First-principles data

DFT (r2SCAN) run on Fe3Rh [P4/mmm] finished: field gradient Vzz (Rh) = 2.00 ×10²¹ V/m², field gradient's asymmetry (Rh) = 0.00
DFT (r2SCAN) run on BiSnO2F [P2_1/m] finished: electrons per atom (filled shells, Sn 5p) = 1.3, band centre from the valence band top (filled shells, Sn 5p) = -2.84 eV, electrons per atom (filled shells, O 2p) = 5.0, band centre from the valence band top (filled shells, O 2p) = -3.86 eV, electrons per atom (filled shells, F 2p) = 5.6, band centre from the valence band top (filled shells, F 2p) = -4.56 eV
r²SCAN shifted to the HSE06 gap run on Tb2Cu(SO4)2(TeO3)2 [P-1] finished: refractive index at long wavelengths = 1.77, electronic permittivity = 3.14, refractive index at 589 nm = 1.79, birefringence at long wavelengths = 0.084, birefringence at 589 nm = 0.093, Abbe number = 56
r²SCAN+rVV10 run on WSe2 [P-6m2] finished: electron density of states mass = 2.0 m_e, effective density of conduction states at 300 K = 7.1e+19 per cm³, distance to the next conduction band = 0.84 eV, hole mass = 0.99 m_e, hole density of states mass = 1.3 m_e, effective density of valence states at 300 K = 3.6e+19 per cm³ [experiment: WSe2 (monolayer, P63/mmc): hole mass = 0.45 m_e (monolayer, temperature dependence of Shubnikov-de Haas oscillation amplitude)]
r²SCAN+rVV10 run on Fr2AgI5 [Fmmm] finished: mean Bader basin volume (Fr) = 45.2 Å³, mean Bader basin volume (Ag) = 28.9 Å³, mean Bader basin volume (I) = 51.4 Å³
DFT (r2SCAN) run on Ta3NbMo4 [P4/mmm] finished: elastic constant (C11) = 338 GPa, elastic constant (C12) = 214 GPa, elastic constant (C13) = 160 GPa, elastic constant (C33) = 394 GPa, elastic constant (C44) = 60.8 GPa, elastic constant (C66) = 118 GPa
DFT (r2SCAN) run on CaLaPuN3 [P2_1/m] finished: other spins edge below the valence band top = 0.96 eV, other spins edge above the conduction band bottom = 0.25 eV
DFT (r2SCAN) run on Sr12Cu6In [Im-3] finished: field gradient Vzz (Sr) = 2.84 ×10²¹ V/m², field gradient's asymmetry (Sr) = 0.59, quadrupole coupling size (Sr) = 20.9 MHz, highest NQR line (Sr) = 3.38 MHz, field gradient Vzz (Cu) = 3.12 ×10²¹ V/m², field gradient's asymmetry (Cu) = 0.24
DFT (r2SCAN) run on Y2NiCuC [P4/mmm] finished: interband ε2 (3 eV) = 8.9, interband ε2 (5 eV) = 6.5
r²SCAN+rVV10 run on MgSc2Te4 [Fd-3m] finished: field gradient's asymmetry (Te) = 0.00
DFT (r2SCAN) run on Rb2SiH2F4 [C2/m] finished: energy above hull = 6 meV/atom, cohesive energy = 3.95 eV/atom, density = 3.45 g/cm³
DFT (r2SCAN) run on BaGaGe [P-6m2] finished: interband ε2 (0.5 eV) = 0.97, interband ε2 (0.75 eV) = 4.7, interband ε2 (1 eV) = 18, interband ε2 (1.25 eV) = 10, interband ε2 (1.5 eV) = 8.4, interband ε2 (2 eV) = 14
r²SCAN+U run on Cs3Eu4Cl12 [Im-3] finished: mean spins with what they induce (Eu) = 6.72 μB
r²SCAN+rVV10 run on C16H18N2O9 [P1] finished: energy above hull = 142 meV/atom, cohesive energy = 4.98 eV/atom, density = 1.60 g/cm³
r²SCAN+U shifted to the HSE06 gap run on La2ZnCoO6 [R-3] finished: calculated onset above band gap = 0.03 eV, onset of direct absorption at 10 per μm = 2.88 eV, direct absorption at 589 nm = 0.00 per μm, efficiency of an ideal solar cell 0.5 μm thick by direct absorption = 10.5 %
hybrid DFT (HSE06) run on Na4CoO4 [P-1] finished: calculated band gap = 3.24 eV